First-principles data

tetragonal Re₂AuLiO₈ [I4̄] was studied in PBE, where its conduction-band effective mass equals 0.76 m_e.
Within PET-OMat-S (machine-learned potential), rhombohedral ordered Hf₀.₄Zr₀.₆C [R3̄m] (-0.5% biaxial strain parallel to (101̄0)) is found to have an average volume per atom of 12.8 Å³/atom.
Within HSE06@PBE, orthorhombic NbTaY₂O₈ [C222] (under 3 GPa pressure) is found to have a calculated minimum direct band gap of 4.065 eV.
Within PBEsol, orthorhombic CoCs₂SiO₄ [Cmc2₁] (without spin polarization) is found to have a ΔE vs. the FM-initialized calculation of 1440 meV per Co atom.
Within PBE+D3(BJ), monoclinic ZrCl₄ [P2/c] (remark: doubtful) is found to have a harmonic average of the effective mass of holes over crystal directions of 1.853 m_e.
Within PBE+D3(BJ), monoclinic As₂SeTe₂ [C2/m] is found to have a crystallographic density D_x of 6.287 g/cm³, an average nearest-neighbor distance of 2.622 angstrom, a unit-cell edge length a of 14.37 angstrom, a b of 3.941 angstrom, a cell length c of 9.074 angstrom and an angle between the a and c axes of the conventional cell of 95.70 deg.
WC-type NbN [P-6m2] (+2.4% biaxial strain in the (10-10) plane, other dimensions held) was studied in PBEsol (remark: doubtful), where its strain energy per atom equals 29.99 meV/atom.
trigonal SnSi₂Ge₃ [P3m1] was studied in GFN1-xTB (tight binding), where its Voigt–Reuss–Hill shear modulus equals 30.46 GPa, its polycrystalline Young's modulus (Hill) equals 79.70 GPa, its elastic stiffness constant C11 equals 112.6 GPa, its elastic stiffness constant C12 equals 48.23 GPa, its elastic stiffness constant C13 equals 43.55 GPa and its elastic stiffness constant C33 equals 127.9 GPa.
Experimentally, NaCl (Fm-3m) has a volume of 22.19 Å³/atom (diffraction). rock-salt NaCl was studied in RPBE, where its average volume per atom equals 24.9 Å³/atom.
cubic TaLi₃Se₂Te₂ [F4̄3m] was studied in r2SCAN (remark: doubtful: it includes the strain energy of another functional's geometry), where its formation energy per atom equals -0.99 eV/atom.
trigonal TaSiC₂ [P3m1] (under 6 GPa pressure) was studied in PBEsol, where its calculated band gap equals 0.00 eV.
Within PBEsol, orthorhombic ordered Cd₀.₅Zn₀.₅F₂ [Cmmm] (under 6 GPa pressure) is found to have an average volume per atom of 12.7 Å³/atom.
tetragonal NiRhFe₂ [P4/mmm] (under uniaxial strain of +0.75% in the [001] direction) was studied in PBE, where its unit-cell edge length a equals 3.012 angstrom, its cell length c equals 11.09 angstrom, its crystallographic density D_x equals 9.021 g/cm³, its average nearest-neighbor distance equals 2.524 angstrom, its shortest Fe nearest-neighbour distance equals 2.470 angstrom and its first-shell Fe bond distance (max.) equals 2.611 angstrom.
Within RPBE, tetragonal Al₂Ir [P4/mmm] (under uniaxial strain of +1.5% in the [110] direction) is found to have a frequency of the lowest Γ-point optical mode (negative values denote imaginary frequencies) of 178.6 cm⁻¹.
Within HSE06, trigonal ordered Cd₀.₅Zn₀.₅O [P3m1] (under 5 GPa pressure) is found to have a calculated band gap of 1.48 eV.
trigonal Mo₃Ti₃C₂N₄ [P3̄m1] ([112̄0]–[11̄00] shear strain: +1.2%) was studied in r2SCAN, where its average nearest-neighbor distance equals 2.158 angstrom, its shortest N nearest-neighbour distance equals 2.163 angstrom and its first-shell N bond distance (max.) equals 2.206 angstrom.
Within RPBE, Ba2RuNbO6 [P4/mmm] is found to have a DOS within ~0.2 eV of E_F of 0.253 states/eV per atom, an electron spin polarization in an energy window around E_F of -44.78 % and a max. atomic spin moment m_s of 0.749 Bohr magnetons.
Within PBE+D3(BJ), demicheleite-(Br) (BiSBr) (under uniaxial strain of +0.75% in the [010] direction) is found to have a conduction-band effective mass of 0.39 m_e.
Within SevenNet-0 (machine-learned potential), trigonal AlGaInSb₃ [P3m1] (remark: without LO-TO splitting) is found to have a highest optical phonon frequency at Γ of 276 cm⁻¹.
Experiment gives MnLaSi2 (Cmcm) a net moment of 0.45 μB/atom (extrapolated to infinite field, at 4.2 K, by magnetic measurements, on a polycrystal). Within PBE, orthorhombic MnLaSi₂ [Cmcm] (+1.2% biaxial strain parallel to (100)) is found to have a net magnetic moment μ of 0.48 μB/atom.
Pb2TiSnO6 [Pmm2] (-0.5% biaxial strain in the (001) plane) was studied in PBE, where its first-shell Sn bond distance (max.) equals 2.306 angstrom and its strain perpendicular to the (001) plane equals 1.269 %.
Experiment gives HfO2 (phase not stated) a static permittivity of 25 (bulk value). Within PBE, rutile HfO₂ is found to have a static ε_r of 28.3.
Within r2SCAN, hexagonal MoWTaN₃ [P6̄] is found to have a DOS within ~0.2 eV of E_F of 0.577 states/eV per atom.
Within r2SCAN+D3(BJ), tetragonal CaFCl [P4/nmm] (+1.5% equibiaxial strain in (001), other strain components zero) is found to have a strain energy per atom of 2.737 meV/atom and a mean biaxial stress (tension positive) of 2.115 GPa.
Within EAM (force field), Fe2CoNi5 [P4/mmm] is found to have an elastic stiffness constant C44 of 113.2 GPa.
Within PBEsol, trigonal ZrHf₂BC₂ [P3m1] (under uniaxial strain of -1% in the [0001] direction) is found to have a calculated band gap of 0.00 eV.
Within SevenNet-l3i5 (machine-learned potential), tetragonal GaNi₆Si [P4/mmm] (under uniaxial strain of -1% in the [110] direction) is found to have a strain energy per atom of 0.750 meV/atom and a uniaxial stress (tension positive) of -2.168 GPa.
Within PBEsol, tetragonal SnTi₂BaO₆ [P4/mmm] is found to have a formation energy per atom of -2.79 eV/atom.
Within PBEsol, trigonal AlBN₂ [P3m1] (-1.6% biaxial strain parallel to (0001)) is found to have a strain perpendicular to the (0001) plane of 0.562 %.
Within PBEsol, YBiIn2O6 [P-3m1] (+4.5% biaxial strain in the (0001) plane, other dimensions held) is found to have a calculated minimum direct band gap of 2.033 eV.
Within PBE, Hg2Zn3S4Se [R3m] is found to have a harmonic average of the effective mass of holes over crystal directions of 0.276 m_e.
rhombohedral NiRuSi₄ [R3̄m] was studied in PET-OMat-S (machine-learned potential), where its elastic stiffness constant C44 equals 36.75 GPa.